Simulation summary

ordered VS0.5Se0.5Te [P3m1] (same cell size and shape as Mo2SSeTe2) was studied in PBE+D3(BJ), where its mean distance to the nearest neighbour equals 2.549 Å and its mean distance from the V site to its 6 nearest neighbours equals 2.561 Å.

Within PBE0@PBE, AgAlO2 [P63/mmc] (+3% biaxial strain in the (0001) plane) is found to have a theoretical smallest direct gap of 5.011 eV.

ordered Sc0.5In0.5N [P4/mmm] (under uniaxial strain of -0.5% in the [001] direction) was studied in r2SCAN, where its volume equals 12.1 Å³/atom.

SrMgH4 [Cmc21] (at 2 GPa) was studied in PBE, where its theoretical band gap equals 2.62 eV.

Within PBEsol, PdNiSi2 [Pmn21] is found to have a longest distance from Pd to its first shell of neighbours of 2.802 Å.

beta-trisilicon tetranitride ((10-10)-plane biaxial strain: +0.5%) was studied in PBEsol, where its hole mass (harmonic mean over directions) equals 1.003 m_e, its energy relative to the unstrained cell equals 0.597 meV/atom and its mean in-plane stress, positive in tension equals 2.295 GPa.

GeWO5 [Pmma] (under uniaxial strain of +1% in the [100] direction) was studied in PBE (remark: doubtful), where its density of states within about 0.4 eV of the Fermi level equals 0.174 states/eV per atom.

Mg7La [P4/mmm] (+2% biaxial strain in the (001) plane, other dimensions held) was studied in SevenNet-l3i5 (machine-learned potential), where its lowest optical phonon at the zone centre (negative if imaginary) equals 67.03 cm⁻¹.

Within CHGNet 0.3.0 (machine-learned potential), Ba2TiSnO6 [P4/mmm] is found to have a volume of 13.9 Å³/atom.

Within r2SCAN, umangite (Cu3Se2) ((001)-plane biaxial strain: +1%) is found to have a volume of 17.5 Å³/atom. In experiments on unstrained Cu3Se2 (P-421m), the volume is 17.56 Å³/atom (diffraction).

2H-chromium diselenide was studied in GW (G0W0@PBE), where its theoretical smallest direct gap equals 0.987 eV. Experiment gives CrSe2 (1H (trigonal prismatic) monolayer, P63/mmc) a band gap of 0.75 eV (monolayer, film, nanostructure, scanning tunneling spectroscopy).

ordered Ta0.5Nb0.5C [P3m1] (same cell size and shape as TaNbN2) was studied in PBEsol, where its mean distance to the nearest neighbour equals 2.036 Å and its mean distance from the C site to its 4 nearest neighbours equals 2.045 Å.

Nb6Zn7 [R-3m] (under biaxial strain of -4.5% in the (0001) plane, other dimensions fixed) was studied in PBEsol, where its density of states within about 0.4 eV of the Fermi level equals 0.599 states/eV per atom.

CaMg2PBi [P3m1] (+1.2% biaxial strain in the (11-20) plane) was studied in PBE0@PBE, where its theoretical smallest direct gap equals 1.753 eV.

TaCrN2 [P-6] was studied in SevenNet-0 (machine-learned potential), where its energy of formation equals -0.53 eV/atom.

Within PBE+U, Ba2Y2Fe4O11 [Cmmm] is found to have a largest spin moment on one atom of 4.250 μB.

SnSi6C7 [R3m] ((0001)-plane biaxial strain: +2%) was studied in GFN1-xTB (tight binding), where its hole mass (harmonic mean over directions) equals 1.093 m_e.

Within PBE+D3(BJ), VMoSe3S [P3m1] (at 1 GPa) is found to have a volume of 18.4 Å³/atom.

BrF3 [Cmc21] was studied in r2SCAN, where its mean electron mass equals 1.44 m_e.

Cd6SSe3Te2 [C2/m] was studied in PBEsol, where its density of states within about 0.4 eV of the Fermi level equals 0.269 states/eV per atom.

Within PBE+D3(BJ), PbSnO2 [P4/nmm] ((001)-plane biaxial strain: -1.6%) is found to have a lowest optical phonon at the zone centre (negative if imaginary) of 40.23 cm⁻¹.

orthorhombic NiGe [Pnma] (+1% biaxial strain in the (001) plane) was studied in PBEsol, where its longest distance from Ni to its first shell of neighbours equals 2.777 Å and its strain normal to the (001) plane equals -1.165 %.

Within PBE, hexagonal close-packed nickel is found to have a density of states within about 0.2 eV of the Fermi level of 1.956 states/eV per atom, a mean Fermi velocity of 2.184 10⁵ m/s, a spin polarisation near the Fermi level of -83.06 % and a largest spin moment on one atom of 0.682 μB. When Ni (Fm-3m) is measured, the ordered moment is 0.6 μB (for Ni, reduced to saturation at 0 K).

C54-titanium disilicide (pressurized to 1.5 GPa) was studied in PBEsol, where its volume equals 13.7 Å³/atom. When TiSi2 (Fddd) at ambient pressure is measured, the volume is 14.14 Å³/atom (diffraction).

Within LDA, FeCoB2 [Amm2] (remark: doubtful) is found to have a volume of 7.4 Å³/atom.

manganese monotelluride (MnTe) [P6_3/mmc] ((0001)-plane biaxial strain: +2.4%) was studied in PBEsol, where its volume equals 21.8 Å³/atom. In the lab, unstrained MnTe (Fm-3m) shows a volume of 26.73 Å³/atom (diffraction).

AgCuAl2S4 [I-4] was studied in PBE, where its bulk modulus equals 72 GPa.

Within PBE, Ga2SbAs [P-4m2] (on the lattice of In2SbAs) is found to have a mean distance to the nearest neighbour of 2.751 Å and a mean distance from the Ga site to its 4 nearest neighbours of 2.778 Å.

Within HSE06@PBE, bayerite (H3AlO3) is found to have a theoretical band gap of 7.46 eV.

Sn2CSiO8 [C2] ((100)-plane biaxial strain: +1%) was studied in mBJ (remark: doubtful), where its hole mass (harmonic mean over directions) equals 8.751 m_e.

Within EAM (force field), L10 PdNi [P4/mmm] is found to have a shear modulus (Hill average) of 49.44 GPa, a Young's modulus (Hill average) of 134.1 GPa, an elastic constant C11 of 227.1 GPa, an elastic constant C12 of 94.85 GPa, an elastic constant C13 of 140.9 GPa and an elastic constant C33 of 188.5 GPa.

Within LAK, ordered PbZr0.5Ti0.5O3 [P4/mmm] (remark: doubtful: it includes the strain energy of another functional's geometry) is found to have an energy of formation of -2.70 eV/atom.